## MnP-type ZrTe (011) surface in Pnma
r2SCAN meta-GGA results
work function: 3.89 eV

## MoZn3 in Pm-3m
r2SCAN meta-GGA results
spin polarisation of the current, negative for the minority spin: 0.00 %
lowest plasma frequency of any direction: 4.02 eV
highest plasma frequency of any direction: 4.02 eV
resistivity times mean free path: 20.8 10⁻¹⁶ Ω m²
resistivity times mean free path, along the best axis: 20.8 10⁻¹⁶ Ω m²
resistivity times mean free path, along the worst axis: 20.8 10⁻¹⁶ Ω m²

## silver cadmium indium sulfide AgCd2InS4 in Cm
ensemble Monte Carlo (on r²SCAN's valleys corrected by HSE06) results
mean velocity of electrons over their first 50 nm at 100 kV/cm: 2.63 10⁷ cm/s
drift velocity of electrons at 100 kV/cm: 1.35 10⁷ cm/s

## Cr4SiS8 in F-43m
r²SCAN+U results
density: 3.37 g/cm³
energy above competing phases: 44 meV/atom

## Sc-Mn-Ga compound ScMn2Ga5 in I4/mmm, (100) facet
r2SCAN meta-GGA results
work function: 4.23 eV

## lanthanum iridium oxide LaIrO3 in Pnma
phonons at Γ and the response to a field (r²SCAN) results
static permittivity, as AMSET was given it: 20.0
polar phonon's effective energy: 37 meV

## CdGaSbS in Pmn21, temperature: 300
HSE06 hybrid DFT results
lattice thermal conductivity in its best direction at 300 K by the Boltzmann equation in HSE06: 9.84 W/(m K)
mean lattice thermal conductivity with one isotope of each element at 300 K by the Boltzmann equation in HSE06: 8.84 W/(m K)
share of the heat-carrying phonons' scattering that is by four-phonon collisions at 300 K by the Boltzmann equation in HSE06: 13.8 %
free path beyond which half of the heat is carried at 300 K by the Boltzmann equation in HSE06: 168.9 nm
lattice thermal conductivity along a at 300 K by the Boltzmann equation in HSE06: 9.84 W/(m K)
lattice thermal conductivity along b at 300 K by the Boltzmann equation in HSE06: 7.24 W/(m K)

## Ca2GeO4 in Pnma
HSE06, on the structure from r²SCANh, of the electrons alone, at long wavelengths results
refractive index in HSE06: 1.691
birefringence in HSE06: 0.046

## Ba-Zn-Al compound Ba2Zn3Al in P-6m2
r2SCAN meta-GGA results
shear modulus: 8 GPa
Young's modulus: 22 GPa

## V3TcB4 in Pmm2
r2SCAN meta-GGA results
bulk modulus: 302 GPa

## Ag2CdO4 in I41/amd
r²SCANh results
remark: without LO-TO splitting
top optical phonon: 626 cm⁻¹

## Li8SiO6 in P63cm
HSE06, of the electrons alone, at long wavelengths results
birefringence: 0.007
refractive index: 1.603

## Ga2Si2O7 in C2/c, temperature: 300, grain: 50
Boltzmann equation in r²SCAN results
mean lattice thermal conductivity at 300 K by the Boltzmann equation in r2SCAN: 12.80 W/(m K)
mean width of the phonons, as a share of their frequency, at 300 K by the Boltzmann equation in r2SCAN: 1.23 %
share of the lattice thermal conductivity that is tunnelling between modes at 300 K by the Boltzmann equation in r2SCAN: 3.02 %
mean lattice thermal conductivity in r2SCAN at 300 K in grains of 50 nm: 5 W/(m K)

## La-Ru-Ag compound La3RuAg in Pnma
r²SCAN with the coupling to phonons results
Sommerfeld coefficient γ in r2SCAN, with any correction for spin-orbit coupling: 18.26 mJ/(mol K²)

## silver magnesium gallium sulfide AgMg2GaS4 in I-42m, (102) facet
r2SCAN meta-GGA results
surface energy: 0.60 J/m²

## manganese gallium oxide MnGa2O4 in Fd-3m, temperature: 300, mass of: Ga, mass: 52.0
Boltzmann equation in r²SCAN+U, with Ga's mass set to 52 results
remark: without scattering by spins
mean lattice thermal conductivity at 300 K by the Boltzmann equation in r2SCAN+U, with one element's mass changed: 15.86 W/(m K)
lattice thermal conductivity in its best direction at 300 K by the Boltzmann equation in r2SCAN+U, with one element's mass changed: 15.86 W/(m K)
lattice thermal conductivity in its worst direction at 300 K by the Boltzmann equation in r2SCAN+U, with one element's mass changed: 15.86 W/(m K)
ratio of the best direction's lattice thermal conductivity to the worst's at 300 K by the Boltzmann equation in r2SCAN+U, with one element's mass changed: 1.00
mean lattice thermal conductivity with one isotope of each element at 300 K by the Boltzmann equation in r2SCAN+U, with one element's mass changed: 15.92 W/(m K)
lattice thermal conductivity along a at 300 K by the Boltzmann equation in r2SCAN+U, with one element's mass changed: 15.86 W/(m K)

## gallium aluminum nitride GaAl2N3 in Cm
a calculation of effective masses (r²SCAN on HSE06's structure, without spin-orbit coupling) results
density-of-states mass of the electrons: 0.28 mₑ
density-of-states mass of the holes: 3.23 mₑ
mean hole mass: 1.86 mₑ
electrons' least distance to the next band, among the states near their edge: 1.72 eV
electron mass in the lightest direction: 0.28 mₑ
electron mass in the heaviest direction: 0.29 mₑ

## sodium terbium selenide NaTbSe2 in R-3m
r2SCAN meta-GGA results
volume: 25.7 Å³ per atom

## Zn3(AsO4)2 (011) surface in P21/c
r2SCAN meta-GGA results
ionization potential: 7.82 eV

## lithium nickel oxide LiNi3O4 in C2/m
r²SCAN+U results
remark: without scattering by spins
lattice thermal conductivity along a at 300 K by the Boltzmann equation in r2SCAN+U: 9.85 W/(m K)
lattice thermal conductivity along b at 300 K by the Boltzmann equation in r2SCAN+U: 10.97 W/(m K)
lattice thermal conductivity along c at 300 K by the Boltzmann equation in r2SCAN+U: 11.73 W/(m K)
lattice thermal conductivity in its best direction at 300 K by the Boltzmann equation in r2SCAN+U: 11.99 W/(m K)
mean lattice thermal conductivity with one isotope of each element at 300 K by the Boltzmann equation in r2SCAN+U: 10.90 W/(m K)

## Ho-Cd compound Ho3Cd8 in R-3m, (01-18) facet
r2SCAN meta-GGA results
surface energy: 0.99 J/m²

## thallium zinc tin telluride Tl2ZnSnTe4 in I-42m, (100) facet
r²SCAN+rVV10 results
surface energy: 0.32 J/m²

## SiS2 in P21/c
HSE06, without spin-orbit coupling results
calculated band gap in the photodiode: 4.12 eV

## Y-Pd-Al compound YPd2Al in P63/mmc
r2SCAN meta-GGA results
net moment: 0.00 μB per atom

## thorium selenide ThSe in P4/nmm
r2SCAN meta-GGA results
volume: 26.3 Å³ per atom
experiment: ThSe (Fm-3m): volume 25.19 Å³/atom (diffraction)

## lanthanum tin oxide La2SnO5 in Pnma
r²SCANh results
calculated band gap: 4.39 eV

## orthorhombic ZnSiN2 in Pna21
HSE06 with spin-orbit coupling where it matters, over all directions results
mean electron mass: 0.36 electron masses

## ε-GaSe
r²SCAN+rVV10 results
energy of formation: -0.68 eV per atom
experiment: formation enthalpy -159 kJ/mol (298 K)

## A15 V3As in Pm-3n
phonons alone in r²SCAN, at 300 K results
mean free path of electrons at 300 K in r2SCAN, with any correction for spin-orbit coupling: 3.7 nm
phonon-limited resistivity at 300 K in r2SCAN, with any correction for spin-orbit coupling: 75.23 μΩ cm

## ErCuO2 in R-3m
r²SCANh, of the electrons alone, at long wavelengths results
birefringence: 0.165
refractive index: 2.086

## yttrium gallium silicide Y6GaSi2 in Immm
r2SCAN meta-GGA results
density: 4.72 g/cm³
energy above competing phases: 31 meV/atom
cohesive energy: 4.71 eV/atom
states at Fermi level: 0.64 per eV per atom

## Sn2Te3 in R-3m
Boltzmann equation in the hybrid HSE06+D3 results
remark: relaxed again to a volume 8% smaller than its try's
share of the lattice thermal conductivity that is tunnelling between modes at 300 K by the Boltzmann equation in HSE06: 5.34 %
mean width of the phonons, as a share of their frequency, at 300 K by the Boltzmann equation in HSE06: 1.78 %